1. Ga<sub>4</sub>ScYN<sub>6</sub> (Cm): SevenNet-l3i5 (machine-learned potential) shear modulus (Hill average) 58.62 GPa, Young's modulus (Hill average) 155.6 GPa, Poisson's ratio (Hill average) 0.327
2. Ta2N (P-31m): PET-MAD-S 1.6 (machine-learned potential) shear modulus (Hill average) 113.7 GPa, Young's modulus (Hill average) 294.7 GPa, elastic constant C11 370.4 GPa, elastic constant C12 142.0 GPa, elastic constant C13 198.1 GPa, elastic constant C33 348.9 GPa [expt.: Ta2N (P63/mmc): Young's modulus = 400 GPa (film, vacuum annealed at 600 C, on sapphire, nanoindentation)]
3. SnSi<sub>3</sub>Ge<sub>4</sub> (P-43m): GFN1-xTB (tight binding) shear modulus (Hill average) 31.95 GPa, Young's modulus (Hill average) 83.90 GPa, energy of mixing from SiGe and SnGe in the F-43m structure -25.55 meV/atom
4. InGaAsBi (R3m): DFT (PBE) (remark: doubtful) shear modulus (Hill average) 20.92 GPa, Young's modulus (Hill average) 53.81 GPa, elastic constant C11 72.40 GPa, elastic constant C12 29.19 GPa, elastic constant C13 22.98 GPa, elastic constant C33 82.53 GPa
5. Sn<sub>2</sub>SiGe<sub>3</sub> (Cm): SevenNet-l3i5 (machine-learned potential) shear modulus (Hill average) 22.02 GPa, Young's modulus (Hill average) 58.63 GPa, Poisson's ratio (Hill average) 0.331, Vickers hardness (empirical estimate) 3.326 GPa, longitudinal speed of sound in a polycrystal 4.158 km/s, transverse speed of sound in a polycrystal 2.090 km/s
6. La<sub>4</sub>As<sub>3</sub>N (Pm-3m): MACE-MPA-0 (machine-learned potential) shear modulus (Hill average) 45.34 GPa, Young's modulus (Hill average) 111.4 GPa, highest zone-centre vibration of the computed cell 169.6 cm⁻¹, Poisson's ratio (Hill average) 0.229, longitudinal speed of sound in a polycrystal 4.617 km/s, transverse speed of sound in a polycrystal 2.739 km/s
7. ZnTl<sub>2</sub>I<sub>3</sub>Cl (P2<sub>1</sub>): PET-OMAD-S (machine-learned potential) shear modulus (Hill average) 4.64 GPa, Young's modulus (Hill average) 11.78 GPa, highest zone-centre vibration of the computed cell 277.3 cm⁻¹, Poisson's ratio (Hill average) 0.271, longitudinal speed of sound in a polycrystal 1.588 km/s, transverse speed of sound in a polycrystal 0.891 km/s
8. AlGa<sub>3</sub>SrBa (P3m1): PET-OMAD-S (machine-learned potential) shear modulus (Hill average) 26.75 GPa, Young's modulus (Hill average) 65.18 GPa, elastic constant C11 87.60 GPa, elastic constant C12 25.72 GPa, elastic constant C13 17.50 GPa, elastic constant C33 58.82 GPa
9. AlN (Fm-3m): PET-MAD-S 1.6 (machine-learned potential) shear modulus (Hill average) 202.0 GPa, Young's modulus (Hill average) 468.8 GPa, elastic constant C11 388.4 GPa, elastic constant C12 150.7 GPa, elastic constant C44 288.3 GPa, Poisson's ratio (Hill average) 0.160 [expt.: AlN (P63mc): shear modulus = 131 GPa, Young's modulus = 320 GPa (ceramic), Poisson's ratio = 0.25 (ceramic, 298 K)]
10. In3Al2BN6 (P31m): PET-OMAD-S (machine-learned potential) shear modulus (Hill average) 77.14 GPa, Young's modulus (Hill average) 200.8 GPa, highest zone-centre vibration of the computed cell 911.2 cm⁻¹, Poisson's ratio (Hill average) 0.302, longitudinal speed of sound in a polycrystal 6.906 km/s, transverse speed of sound in a polycrystal 3.679 km/s
11. Al<sub>4</sub>CuNi<sub>3</sub> (R-3m): MACE-MPA-0 (machine-learned potential) shear modulus (Hill average) 59.81 GPa, Young's modulus (Hill average) 159.6 GPa, elastic constant C11 276.1 GPa, elastic constant C12 117.7 GPa, elastic constant C13 88.70 GPa, elastic constant C33 304.6 GPa
12. Hf3TiC4 (P4/mmm): PET-MAD-S 1.6 (machine-learned potential) shear modulus (Hill average) 176.6 GPa, Young's modulus (Hill average) 418.0 GPa, elastic constant C11 452.1 GPa, elastic constant C12 123.7 GPa, elastic constant C13 85.97 GPa, elastic constant C33 487.4 GPa
13. Hg<sub>3</sub>Cd<sub>3</sub>SeS<sub>2</sub>Te<sub>3</sub> (Cm): PET-OMat-S (machine-learned potential) shear modulus (Hill average) 12.24 GPa, Young's modulus (Hill average) 33.14 GPa, highest zone-centre vibration of the computed cell 243.7 cm⁻¹, energy of mixing from CdHgSeTe and CdHgSTe in the R3m structure -0.591 meV/atom, Poisson's ratio (Hill average) 0.354, longitudinal speed of sound in a polycrystal 2.932 km/s
14. Ge7Si5 (R3): MACE-MPA-0 (machine-learned potential) shear modulus (Hill average) 46.68 GPa, Young's modulus (Hill average) 117.3 GPa, elastic constant C11 143.4 GPa, elastic constant C12 53.41 GPa, elastic constant C13 39.29 GPa, elastic constant C33 174.0 GPa
15. YLa<sub>2</sub>H<sub>6</sub>F<sub>3</sub> (R-3m): DFT (PBEsol) shear modulus (Hill average) 25.76 GPa, Young's modulus (Hill average) 68.06 GPa, highest zone-centre vibration of the computed cell 1256 cm⁻¹, energy of mixing from LaH2F and YH2F in the P6/mmm structure 4.787 meV/atom
16. AgPt (P4/mmm): r2SCAN meta-GGA shear modulus (Hill average) 42.83 GPa, Young's modulus (Hill average) 118.7 GPa, Poisson's ratio (Hill average) 0.386, longitudinal speed of sound in a polycrystal 3.850 km/s, transverse speed of sound in a polycrystal 1.661 km/s, elastic Debye temperature 220.8 K
17. Co3Ni4Cu3 (P3m1): PET-OMat-S (machine-learned potential) shear modulus (Hill average) 76.42 GPa, Young's modulus (Hill average) 200.5 GPa, elastic constant C11 299.9 GPa, elastic constant C12 136.8 GPa, elastic constant C13 99.23 GPa, elastic constant C33 327.1 GPa
18. Cu<sub>3</sub>Co (Cmcm): MEAM (force field) shear modulus (Hill average) 58.48 GPa, Young's modulus (Hill average) 155.9 GPa, Poisson's ratio (Hill average) 0.333, longitudinal speed of sound in a polycrystal 5.152 km/s, transverse speed of sound in a polycrystal 2.576 km/s, elastic Debye temperature 378.4 K
19. Ti<sub>3</sub>HfN<sub>2</sub> (Amm2): PET-OMAD-S (machine-learned potential) shear modulus (Hill average) 122.6 GPa, Young's modulus (Hill average) 303.7 GPa
20. FeAlCo<sub>2</sub> (P4/mmm): EAM (force field) shear modulus (Hill average) 63.52 GPa, Young's modulus (Hill average) 169.0 GPa, energy of mixing from CoFe and CoAl in the Pm-3m structure -84.72 meV/atom
21. NbTaLi<sub>2</sub>O<sub>6</sub> (R3): DFT (PBEsol) shear modulus (Hill average) 79.28 GPa, Young's modulus (Hill average) 195.9 GPa, energy of mixing from LiNbO3 and LiTaO3 in the R3c structure 1.799 meV/atom, Poisson's ratio (Hill average) 0.236, longitudinal speed of sound in a polycrystal 6.149 km/s, transverse speed of sound in a polycrystal 3.616 km/s
22. Al<sub>2</sub>Sc<sub>3</sub>N<sub>5</sub> (Immm): PET-OMat-S (machine-learned potential) shear modulus (Hill average) 145.9 GPa, Young's modulus (Hill average) 355.3 GPa, Poisson's ratio (Hill average) 0.218, longitudinal speed of sound in a polycrystal 9.867 km/s, transverse speed of sound in a polycrystal 5.926 km/s, elastic Debye temperature 895.5 K
23. PbSn3O8 (Cmmm): DFT (PBEsol) shear modulus (Hill average) 73.87 GPa, Young's modulus (Hill average) 194.6 GPa
24. Fe<sub>4</sub>CrTi<sub>3</sub>S<sub>8</sub> (P-3m1): SevenNet-l3i5 (machine-learned potential) (remark: doubtful: it relaxed to a cell whose proportions differ from the given one's by over 8%) shear modulus (Hill average) 52.88 GPa, Young's modulus (Hill average) 140.3 GPa, elastic constant C11 169.1 GPa, elastic constant C12 95.36 GPa, elastic constant C13 125.5 GPa, elastic constant C33 217.8 GPa
25. AlScN<sub>2</sub> (Pmn2<sub>1</sub>): DFT (PBE) shear modulus (Hill average) 51.87 GPa, Young's modulus (Hill average) 137.0 GPa
26. Fe<sub>2</sub>BaPAs (I4mm): PET-OMat-S (machine-learned potential) shear modulus (Hill average) 44.25 GPa, Young's modulus (Hill average) 111.9 GPa, elastic constant C11 143.1 GPa, elastic constant C12 45.96 GPa, elastic constant C13 51.67 GPa, elastic constant C33 127.8 GPa
27. NaGeNO (Pca2<sub>1</sub>): DFT (PBEsol) shear modulus (Hill average) 48.45 GPa, Young's modulus (Hill average) 123.1 GPa
28. Li9PN2 (R-3m): PET-OMAD-S+D3(BJ) (machine-learned potential) shear modulus (Hill average) 25.19 GPa, Young's modulus (Hill average) 63.99 GPa, highest zone-centre vibration of the computed cell 764.2 cm⁻¹, Poisson's ratio (Hill average) 0.270, longitudinal speed of sound in a polycrystal 7.772 km/s, transverse speed of sound in a polycrystal 4.363 km/s
29. cubic perovskite CsCdF3 (Pm-3m): DFT (PBE) shear modulus (Hill average) 23.98 GPa, Young's modulus (Hill average) 62.66 GPa, elastic constant C11 92.80 GPa, elastic constant C12 34.66 GPa, elastic constant C44 21.07 GPa [expt.: shear modulus = 28.04 GPa (perovskite (cubic), 298 K, Hill average from single-crystal constants, ultrasonic pulse), C11 = 107.8 GPa (elastic wave velocities), C12 = 40.5 GPa (elastic wave velocities), C44 = 25 GPa (elastic wave velocities)]
30. Fe2PtNi (Pmmm): SevenNet-l3i5 (machine-learned potential) (remark: doubtful: it relaxed to a cell whose proportions differ from the given one's by over 8%) shear modulus (Hill average) 68.40 GPa, Young's modulus (Hill average) 180.8 GPa
31. CdPbTe<sub>2</sub> (R3m): PET-OMat-S+D3(BJ) (machine-learned potential) shear modulus (Hill average) 7.76 GPa, Young's modulus (Hill average) 20.23 GPa, elastic constant C11 32.40 GPa, elastic constant C12 10.89 GPa, elastic constant C13 10.10 GPa, elastic constant C33 27.80 GPa
32. LaGe<sub>2</sub>TaO<sub>8</sub> (I-4m2): SevenNet-l3i5 (machine-learned potential) shear modulus (Hill average) 58.39 GPa, Young's modulus (Hill average) 156.4 GPa, elastic constant C11 274.8 GPa, elastic constant C12 60.57 GPa, elastic constant C13 112.9 GPa, elastic constant C33 372.8 GPa